DFT results

Compound & Space group & System & Functional & Remark & Result & experiment \\
\hline
CaCu2PbSe4 & I-4 & - & MACE-MPA-0 (machine-learned potential) & - & E$_{form}$ -0.56 eV per atom & - \\
orthorhombic HAlO$_{2}$ & Pmn2$_{1}$ & - & PBE+D3(BJ) & - & ρ 3.517 g cm⁻³; mean nearest-neighbour (NN) spacing 1.361 Å; a-axis lattice constant 2.844 Å; cell parameter along the b axis 4.216 Å; c 4.724 Å; minimum Al–neighbor distance d$_{min}$ 1.878 Å & density 3.533 g/cm³ (δ), a = 2.832, b = 4.224, c = 4.713 Å (diffraction, on the paper's own axes) \\
orthorhombic Ti$_{3}$ZrO$_{8}$ & C222 & +0.5% uniaxial strain along [010] & r²SCAN+rVV10 & - & volume per atom 12.1 Å³ per atom & - \\
InGaAs2 & P3m1 & on the lattice of InGaSb2 & PET-OMAD-S (machine-learned potential) & - & K$_{0}$ 19 GPa & - \\
Ba2TiSnO6 & P4/mmm & +2% uniaxial strain along [001] & GGA-PBEsol & - & calculated band gap 2.43 eV & - \\
Al4SbAs3 & P3m1 & - & DFT-LDA & - & lowest Γ-point phonon frequency excluding acoustic modes (imaginary reported as negative) 47.69 cm-1 & - \\
rhombohedral Sr$_{2}$OS & R-3m & - & GGA-PBE & - & volume per atom 22.4 Å³ per atom & - \\
rhombohedral bismuth ferrite & R3c & at 10 GPa & r²SCAN & - & largest local spin magnetic moment μ$_{spin}$ 3.701 μ_B & BiFeO3 (perovskite, R3c) at ambient pressure: ordered moment 3.7 μB (for Fe, neutron diffraction) \\
trigonal MoVS$_{3}$Se & P3m1 & - & DFT-LDA & doubtful: it includes the strain energy of another functional's geometry & E$_{form}$ -1.13 eV per atom & - \\
orthorhombic CoFe$_{2}$ & Fmmm & +0.75% biaxial strain in the (010) plane & MEAM (force field) & - & strain energy 1.557 meV/atom; half-trace of the in-plane stress tensor (compression negative) 2.842 GPa & - \\
wurtzite InAs & P63mc & +0.5% biaxial strain in the (11-20) plane & PET-OMat-S (machine-learned potential) & - & volume per atom 29.9 Å³ per atom & unstrained InAs (F-43m): volume 27.79 Å³/atom (diffraction) \\
WRuO4 & Cmmm & - & GGA-PBE & - & E$_{form}$ -1.52 eV per atom & - \\
monoclinic W$_{3}$Nb$_{3}$C$_{2}$N$_{4}$ & Cm & - & SevenNet-0 (machine-learned potential) & without LO-TO splitting & highest Γ-point phonon frequency 645 cm-1 & - \\
monoclinic Ga$_{3}$Ir$_{2}$La$_{2}$Sb$_{3}$ & Cm & +2% biaxial strain in the (001) plane & GGA-PBE & - & longest Ir–X distance (X = first-shell neighbor) 2.626 Å; strain along the (001) plane normal -1.950 % & - \\
cubic HfSnO$_{4}$ & F-43m & - & r²SCAN+D3(BJ)-ATM & - & ε(0) 3.8 & - \\
trigonal NiCo$_{2}$Si$_{6}$ & P-3m1 & +1.2% biaxial strain in the (11-20) plane & GGA-PBE & - & volume per atom 13.1 Å³ per atom & - \\